When ReWSe₂Te₂ in P-6m2, No. 187 is calculated with r2SCAN+rVV10 (remark: doubtful: it includes the strain energy of another functional's geometry), the enthalpy of formation is -0.10 eV per atom.
We ran DFT-PBEsol on an isolated sheet of ZrTiSeS₃O₂ (strained +1% along both in-plane axes) and found that its calculated bandgap is 0.73 eV.
When Ba₂ZrHfO₆ in Fm-3m, No. 225 is calculated with DFT-r2SCAN, the crystallographic density D_x is 7.254 g/cc, the mean nearest-neighbour (NN) spacing is 2.258 angstrom, the cell length a is 8.370 angstrom and the average of the 6 shortest interatomic distances from the Hf site is 2.080 angstrom.
We ran DFT-PBE on NaLaHf₂O₆ in Amm2, No. 38 and found that its enthalpy of formation is -3.28 eV per atom.
We ran PET-OMat-S (machine-learned potential) on Hf₂Ti₃N₅ in C2/m, No. 12 (uniaxial strain ∥ [001]: +2.25%) and found that its mean atomic volume is 10.7 Å^3/atom.
When Mn₂AlF₉ in C2/c, No. 15 is calculated with PBE+U, the cell length a is 7.492 angstrom, the lattice parameter b is 12.48 angstrom, the lattice constant c is 7.541 angstrom and the lattice angle β of the conventional cell is 90.80 degrees.
When SnSi₂ in I4₁/amd, No. 141 is calculated with SevenNet-0 (machine-learned potential) (remark: doubtful: it relaxed to a cell whose proportions differ from the given one's by over 8%), the mean atomic volume is 21.1 Å^3/atom.
When Hf5ZrN6 in P-3m1 is calculated with DFT-PBE, the cell length a is 3.214 angstrom, the lattice constant c is 15.75 angstrom, the crystallographic density D_x is 12.58 g/cc and the mean nearest-neighbour (NN) spacing is 2.262 angstrom.
We ran MACE-MPA-0+D3(BJ) (machine-learned potential) on Cu₂ScAlO₄ in C2/m, No. 12 and found that its bulk elastic modulus is 155 GPa.
We ran DFT-HSE06 on an isolated sheet of CaCdCl₄ and found that its electron affinity is 3.28 eV.
When Mn₂SeTe in P-6m2, No. 187 ((11-20)-plane biaxial strain: -1%) is calculated with DFT (LDA) (remark: doubtful), the N(E) within ~0.2 eV of E_F is 0.178 states/eV per atom.
When CoCuGeSi in Pm (-1.6% uniaxial strain along [010]) is calculated with MACE-MPA-0 (machine-learned potential), the mean atomic volume is 13.2 Å^3/atom.
When TaVO₅ in P2/m, No. 10 (at 10 GPa) is calculated with DFT-r2SCAN, the calculated bandgap is 0.74 eV.
We ran AM05 on zinc-blende CdTe in F-43m, No. 216 (uniaxial strain ∥ [001]: +1.2%) (remark: without LO-TO splitting) and found that its ω_max(Γ) is 138 cm^-1. In experiments on unstrained CdTe (F-43m), the highest zone-centre phonon is 141 cm⁻¹ (Raman scattering).
When alpha-NiS (relaxed from P63mc) is calculated with DFT-PBE, the crystallographic density D_x is 5.630 g/cc, the mean nearest-neighbour (NN) spacing is 2.378 angstrom, the cell length a is 3.452 angstrom, the lattice constant c is 5.189 angstrom and the shortest interatomic distance involving Ni is 2.378 angstrom. In experiments on it, the density is 5.5 g/cm³ (NiAs type) and a = 3.42, c = 5.3 Å (β, B8).
When HfZr2CN2 in P3m1 is calculated with PET-OMAD-S (machine-learned potential), the bulk elastic modulus is 233 GPa.
We ran MACE-MPA-0+D3(BJ) (machine-learned potential) on willemite-II Si₃N₄ and found that its mean atomic volume is 9.6 Å^3/atom. Measurements on Si3N4 (P63/m) find a volume of 10.40 Å³/atom (295 K, diffraction).
When beta-InSe in P6₃/mmc, No. 194 is calculated with DFT (LDA) (remark: without LO-TO splitting), the ω_max(Γ) is 229 cm^-1. When InSe (P63/mmc) is measured, the highest zone-centre phonon is 226.7 cm⁻¹ (single crystal, Raman).
We ran PET-OMat-S (machine-learned potential) on TiNbGe₂ in Cmmm, No. 65 and found that its mean atomic volume is 16.8 Å^3/atom.
We ran SCAN on TaReSe3Te in P3m1 (at 1.5 GPa) and found that its calculated bandgap is 0.00 eV.
We ran PBE+D3(BJ) on WMoS₃Se in P3m1, No. 156 (uniaxial strain ∥ [0001]: -4.5%) and found that its cell length a is 3.191 angstrom, its lattice constant c is 11.70 angstrom, its crystallographic density D_x is 7.320 g/cc, its mean nearest-neighbour (NN) spacing is 2.421 angstrom, its shortest S–neighbor distance in the first coordination shell is 2.401 angstrom and its maximum distance from S to its first-shell neighbors is 2.402 angstrom.
We ran DFT-PBE on GaAlN₂ in I4₁/amd, No. 141 and found that its mean atomic volume is 9.1 Å^3/atom.
We ran MS2 on Ruddlesden-Popper Sr₂HfO₄ and found that its calculated bandgap is 3.86 eV.
We ran DFT (LDA) on GeSSe in P-3m1 and found that its elastic constant C33 is 33.12 GPa and its elastic constant C44 is 10.38 GPa.